How well do first-principles methods describe Cd(C4H4N2)(SCN)2 (P21/m)?

### Volume
| source | value | notes |
|---|---|---|
| expt. | 14.26 Å³/atom | 293 K, diffraction |
| r2SCAN+D4 | 13.77 Å³/atom | calculated |
| r2SCAN+rVV10 | 13.51 Å³/atom | calculated |